Computed values

RhAl [C2/m, no. 12] was studied in GGA-PBE, where its cell volume per atom equals 14 Å3/atom.
Within GGA-PBEsol, ScTi6Nb [P-6m2] is found to have a cell volume per atom of 17 Å3/atom.
NiAl7 [Cmmm] (-2% uniaxial strain along [100]) was studied in GGA-PBE, where its cell volume per atom equals 15 Å3/atom.
Within GFN1-xTB (tight binding), wurtzite InAs [P63mc] (-0.5% biaxial strain in the (0001) plane) is found to have a cell volume per atom of 28 Å3/atom. In the lab, unstrained InAs (F-43m) shows a volume of 27.79 Å³/atom (diffraction).